Simulation summary

According to BEEF-vdW, the Mg2YCu2Ge2(11-20) surface (R-3m, No. 166) (thickness t = 10.5 Å) has a calculated band gap of 0.00 eV.

According to HSEsol, the trigonal tellurium(0001) surface (thickness t = 4.0 Å) has a calculated band gap of 0.00 eV. In the lab, bulk Te (P3221) shows a band gap of 0.33 eV.

At the HSE06 level, the FrOsF6(11-20) surface (R-3, No. 148) (thickness t = 12.1 Å) shows a calculated band gap of 3.52 eV.

At the HSE06+D3 level, a free-standing 2D crystal of Y2CI2 (P-3m1, No. 164) (thickness 1 layer) shows a calculated band gap of 1.21 eV.

At the HSE12s level, the Sr2Pd(101) surface (I4/mcm, No. 140) (thickness t = 10.1 Å) shows a calculated band gap of 0.00 eV.

At the HISS level, a free-standing 2D crystal of TiSnS3Se (Cm, No. 8) (2 monolayers) shows a calculated band gap of 0.60 eV.

At the r²SCAN level, the yttrium tantalate(100) surface (Pmn2_1, No. 31) (thickness t = 5.3 Å) shows a calculated band gap of 3.66 eV. As measured, bulk YTaO4 (phase not stated) has an optical gap of 5.0 eV (luminescence excitation spectrum).

According to HISS, the KVCl6(110) surface (F-43m, No. 216) (thickness t = 13.6 Å) has a calculated band gap of 2.46 eV.

At the rev-vdW-DF2 level, BaTl2O2 (R-3m, No. 166) (remark: doubtful: it relaxed to a cell whose proportions differ from the given one's by over 8%) shows a calculated band gap of 1.59 eV.

According to LDA, the InAl3N2As2(11-20) surface (P3m1, No. 156) (thickness t = 7.3 Å) has a calculated band gap of 0.49 eV.

According to PBEsol+SOC, LaNpAu4Ge4 (Cmmm, No. 65) has a calculated band gap of 0.00 eV.

According to GGA-PBEsol, calcium molybdate (I4_1/amd, No. 141) has a calculated band gap of 3.76 eV. Experimentally, CaMoO4 (tetragonal scheelite, I41/a) has a band gap of 3.79 eV (powder, UV-vis diffuse reflectance).

According to HSE06, the NbAu4(101) surface (I4/mmm, No. 139) (thickness t = 8.6 Å) has a calculated band gap of 0.00 eV.

According to HISS+SOC, the (100) surface of Zr2PtSi2 (P4/mbm) (6.3 Å film) has a calculated band gap of 0.26 eV.

At the N12-SX level, HgZn2S3 (Imm2, No. 44) shows a calculated band gap of 2.11 eV.

At the HSE06 level, the disilicon carbide(100) surface (I-4m2, No. 119) (thickness t = 9.7 Å) shows a calculated band gap of 0.00 eV.